Computed values

Mn(HPO4)(OH) (Cc) by r²SCAN+U+rVV10 -> formation energy -1.9 eV per atom
Pb6Ge4Te5S5 (R3m) by PBE -> theoretical least direct gap 0.57 eV
LaLuN2 (R-3m) by r2SCAN -> formation energy -1.7 eV per atom
BaZn2In2N4 (C2/m) by HSE06 -> theoretical band gap 1.2 eV
ScCrS3 (R3c) by r2SCAN -> density 3.36 g/cm³, energy above competing phases 74 meV/atom, cohesive energy 4.82 eV/atom
cobalt bromide (Pnnm) by PBE, unrelaxed -> mean altermagnetic splitting in PBE 0.050 eV, largest altermagnetic splitting in PBE 0.43 eV, largest site moment in PBE 2.36 μB
Ti6Ru2Os7Ge5 (R3m) by r2SCAN -> magnetic moment 0.0 μB per atom
Zr2O (P312) by r2SCAN -> formation energy -2.0 eV per atom
AlMoI2Br4 (Pmc2_1) by r²SCAN+U+rVV10 -> magnetic moment 0.0 μB per atom
NaAgBi2O4 (C2) by r2SCAN -> formation energy -1.1 eV per atom
Cs4BiSbCl12 (R3m) by r2SCAN -> electronic permittivity by r2SCAN 3.80
NaSr3BiO6 (R-3c) by r2SCAN -> energy to give off O2 3.51 eV per molecule, mass that the first step gives off as O2 2.7 %
BeFe2O4 (Pnma) by r²SCAN+U -> density 4.64 g/cm³, energy above competing phases 29 meV/atom
delafossite PrCuO2 by HSE06 (remark: 4f levels left out) -> theoretical band gap 3.8 eV
MnOsSb (F-43m) by r2SCAN -> volume 19 Å³ per atom
Pa2VO6 (C2/m) by r2SCAN -> largest atomic moment 2.15 μB, magnetisation 0.00 T, size of the spin polarisation at Fermi level 0.0 %, lead of parallel spins over the best other order -4 meV per magnetic atom
Rb2B11C (P4mm), neutral Rb vacancy by r2SCAN -> change of the net moment by a vacancy 0.00 μB
KMnCrSe2 (I-4m2) by HSE06 -> largest atomic moment 4.24 μB, magnetisation 0.00 T
LiLaTi2O6 (Pmmm), element: Li by the filling of voids (a learned potential's choice of filling) -> Li atoms taken up per formula unit 1
spinel iron(II,III) sulfide by r²SCAN+rVV10 -> theoretical band gap 0.0 eV
EuAgAs (P6_3/mmc) by r2SCAN -> volume 24 Å³ per atom; vs experiment: volume = 23.86 Å³/atom (diffraction)
Y2Cu2O5 (Pnn2) by r2SCAN -> volume 13 Å³ per atom; vs experiment: Y2Cu2O5 (Pna21): volume = 13.05 Å³/atom (diffraction)
Na2GeTeO6 (P2_1/c) by r2SCAN -> density 5.50 g/cm³, energy above competing phases 112 meV/atom, cohesive energy 4.11 eV/atom
BeB3O5F (Pc) by an optimally tuned hybrid (PBE-based) -> theoretical excess of the least direct gap over the band gap, by the optimally tuned hybrid 0.39 eV, tuned share of exact exchange at short range 37.9 %, spread of the Wannier function that it's tuned on 0.78 Å²